At the DFT (r2SCAN) level, calcite-type indium(III) borate shows a modulus of rigidity of 77.1 GPa, a Young's modulus E of 202 GPa, a Poisson coefficient of 0.31, a crystal density of 5.50 g/cc, a bulk modulus of 167 GPa and an A^U of 0.61. Experiment gives InBO3 (R-3c) a bulk modulus of 158 GPa (synchrotron powder XRD in a diamond anvil cell at room temperature).